Formula, Symmetry, Case, measured, Functional, Computed E_g [eV]
ordered Ta₀.₅Nb₀.₅S₂, P3̄m1, 2 + 2 superlattice, -, OFR2, 0.00
W2Co5Ir5, Pmmm, 1 + 1 superlattice, -, DFT-LDA, 0.00
Hf₂Zr₂C₃S, Cmmm, 1 + 1 superlattice, -, mBEEF, 0.00
cadmium metasilicate, Pm3̄m, -, "CdSiO3 (P21/c): band gap 5.1 eV (powder, 10 K, synchrotron UV-VUV luminescence excitation edge)", HSE, 2.47
MoSi, Pnma, -, -, HSE, 0.00
Li₂MnBr₂Cl₂, Cmmm, 1 + 1 superlattice, -, HISS, 5.37
Au₃InBiSb, Cmme, 2 + 2 superlattice, -, HSE, 0.00
UCo₂Ni₂Sn, P4̄m2, 2 + 2 superlattice, -, PBEsol+SOC, 0.00
A15 Ta3Au, Pm-3n, -, "band gap 0 eV (A15, a metal, no gap)", HISS, 0.00
GaTeSiAs, -, two-dimensional crystal, -, r2SCAN+D3(BJ), 1.56
KNaCu₂Te₂, P3̄m1, -, -, TASK, 1.94
Ca₂ZrSiO₆, P4/mmm, 1 + 1 superlattice, -, HSE, 5.21